α-Mg3Sb2 was studied in DFT-r2SCAN, where its theoretical bandgap energy equals 0.62 eV. As measured, it has a band gap of 0.82 eV (hexagonal).

Within r2SCAN0, rutile-type OsO2 is found to have a lattice parameter a of 4.484 angstrom and a c-axis lattice parameter of 3.173 angstrom. Experiment gives it a = 4.5, c = 3.184 Å (rutile, Guinier X-ray diffraction).

Within r2SCAN+rVV10, corrected for spin-orbit coupling, PbCu2O2 [C2/c] is found to have a theoretical smallest valence-to-conduction band separation at the same k-point of 0.84 eV. In the lab, it shows a band gap of 1.7 eV (powder, optical measurement).

rock salt VN was studied in r2SCANh, where its m_spin(V) equals 1.30 Bohr magnetons.

Within DFT-HSE06, LuN [Fm-3m] is found to have a theoretical bandgap energy of 0.89 eV. As measured, LuN (Fm-3m) has a band gap of 1.6 eV (rock-salt).

CaMgSi [Pnma] was studied in revPBE, where its mean atomic volume equals 23.5 Å3/atom. Experiment gives it a volume of 22.68 Å³/atom (100 K, diffraction).

monoclinic Bi2O3 (r2SCAN-optimized structure) was studied in r2SCAN0, where its theoretical bandgap energy equals 4.34 eV. Experimentally, Bi2O3 (P21/c) has a band gap of 2.85 eV (α, monoclinic).

Within BEEF-vdW, δ3-MoN is found to have a mean atomic volume of 10.2 Å3/atom. In experiments on it, the volume is 10.01 Å³/atom (diffraction).